With DFT-PBEsol, we obtain for the (010) facet of ordered Sb2Se0.5Te2.5 (Cm) (4.2 Å thick layer) a computed direct band gap of 1.240 eV.
Calculations on an isolated sheet of ordered BiSbSe0.5Te0.5S2 with DFT (LDA) (remark: doubtful) yield an E_vac − E_VBM of 5.72 eV.
Calculations on the (110) facet of Nb3W (Fm-3m) (4.6 Å thick layer) with DFT-PBE yield a ⟨dNN⟩ of 2.659 Å, a slab thickness d between the centres of the outermost atoms of 2.305 Å and a separation of the closest pair of atoms of 2.628 Å.
Calculations on ordered In0.5Ga0.5P0.75As0.25 (Amm2) with DFT-PBE yield an average distance between Ga and its 4 nearest neighbours of 2.441 Å.
Calculations on an isolated sheet of In3SSe2 (Cm) (2-layer-thick film) with PET-OMAD-S+D3(BJ) (machine-learned potential) yield a cleavage energy Ecl of 0.50 J/m2.
Calculations on the (001) facet of rock-salt NZr (9.1 Å thick layer) with DFT-PBEsol yield a surface energy of 1.67 J/m2.
With DFT-r2SCAN, we obtain for Ga2Ta3 (P4/mbm) an electronic DOS in a window of about ±0.2 eV centered on the Fermi energy of 0.288 states/eV per atom.
With DFT-r2SCAN, we obtain for ScGaO3 (R3c) an enthalpy of formation of -2.92 eV/atom.
With DFT (LDA), we obtain for the (100) facet of IrNiSi2 (Pmn2_1) (7.0 Å thick layer) a work function of 5.11 eV.
Calculations on the (100) surface of TiSiO4 (Cmmm) (6.3 Å film) with DFT-PBEsol (remark: doubtful: it includes the strain energy of another functional's geometry) yield a surface energy of 0.59 J/m2.
Calculations on the (110) facet of BrN3SnTi2 (P4/mmm) (4.3 Å thick layer) with DFT-PBE (remark: doubtful: it includes the strain energy of another functional's geometry) yield a surface energy of -0.32 J/m2.
With DFT (LDA), we obtain for the (0001) facet of AlMoSi (P3_212) (8.8 Å thick layer) an electronic DOS in a window of about ±0.2 eV centered on the Fermi energy of 0.661 states/eV per atom.
With DFT-r2SCAN, we obtain for Mn substituting for Cu (next to 2 Ag, 6 Cu and 4 Pt) in PtAgCu2 (Pmm2) (12.5% Mn) an electronic DOS in a window of about ±0.4 eV centered on the Fermi energy of 0.324 states/eV per atom, a degree of spin polarisation around EF of 1.59 %, a total magnetic moment per cell of 4.617 Bohr magnetons and a maximum local spin moment of 4.053 Bohr magnetons.
With DFT-PBE, we obtain for F substituting for O (next to 5 Li and 1 Mo) in Li6GeMoO8 (P2) (6.25% F) a cell parameter a of 5.072 Å, a b-axis lattice constant of 6.003 Å, a unit cell dimension c of 5.111 Å, a doped-site bond distance d_avg, averaged over the 6 nearest neighbours of 2.144 Å and a relative change in mean atomic volume of 0.532 %.
With DFT-r2SCAN, we obtain for C_N (4-fold site) in Ge2LiN3 (Cmc2_1) (site fraction 1/18) a cell parameter a of 9.610 Å, a b-axis lattice constant of 5.529 Å, a unit cell dimension c of 5.045 Å, a doped-site bond distance d_avg, averaged over the 2 nearest neighbours of 1.873 Å and a relative change in mean atomic volume of 0.969 %.
Calculations on the (100) facet of ordered Ga0.5Al0.5As (C2) (8.1 Å thick layer) with DFT (LDA) yield a conduction band minimum below the vacuum level of 4.14 eV.
With LAK, we obtain for the (10-10) surface of wurtzite AlP (P63mc) (10.1 Å film) a computed bandgap energy of 2.46 eV. In experiments on bulk AlP (F-43m), the band gap is 2.49 eV.
Calculations on the (11-20) facet of AgS2Sc (R3m) (7.4 Å thick layer) with RPBE yield an E_vac − E_VBM of 5.54 eV.
Calculations on an isolated sheet of ordered GaSe0.5S0.5 (P6_3mc) (1L nanosheet) with LDA+SOC (remark: doubtful) yield a conduction band minimum below the vacuum level of 3.98 eV.
With revPBE, we obtain for MgNi2Sn (Fm-3m) an electronic DOS in a window of about ±0.2 eV centered on the Fermi energy of 0.519 states/eV per atom and a mean magnitude of the group velocity on the Fermi surface of 6.331 10⁵ m/s.
Calculations on the (11-20) facet of ordered PbSe0.5Te0.5 (R-3m) (8.9 Å thick layer) with LAK (remark: doubtful: it includes the strain energy of another functional's geometry) yield a surface energy of 0.21 J/m2.
Calculations on NiPtSi2 (Pmc2_1) with DFT-PBE yield an electronic DOS in a window of about ±0.4 eV centered on the Fermi energy of 0.266 states/eV per atom.
With DFT-HSE06, we obtain for Bi_Mn in Cr2MnO4 (I4_1/amd) (site fraction 1/4) a computed largest eigenvalue gap in the neighborhood of the Fermi level of 2.534 eV, a computed energy gap between occupied and unoccupied states of 0.000 eV, a total magnetic moment per cell of 10 Bohr magnetons and a maximum local spin moment of 4.452 Bohr magnetons. Measurements on undoped Cr2MnO4 (Fd-3m) find a band gap of 2.5 eV (single crystal, 10 K, optical conductivity onset from reflectivity).
With DFT-PBEsol, we obtain for the (11-20) facet of ordered Mg0.75Zn0.25S (P-6m2) (6.3 Å thick layer) a surface energy of 0.54 J/m2.